[DFT (r2SCAN)] cubic potassium indium oxide (KInO2) (Fd-3m): average volume per atom = 14.2 Å^3/atom
[DFT (r2SCAN)] monoclinic Cd(SeCN)2 (P21/c): average volume per atom = 21.3 Å^3/atom
[DFT (r2SCAN)] trigonal sodium lithium cadmium antimonide (NaLiCd2Sb2) (P3m1): average volume per atom = 25.2 Å^3/atom
[DFT (r2SCAN)] ErGa3 (Pm-3m): average volume per atom = 18.6 Å^3/atom; vs experiment: volume = 18.67 Å³/atom (diffraction)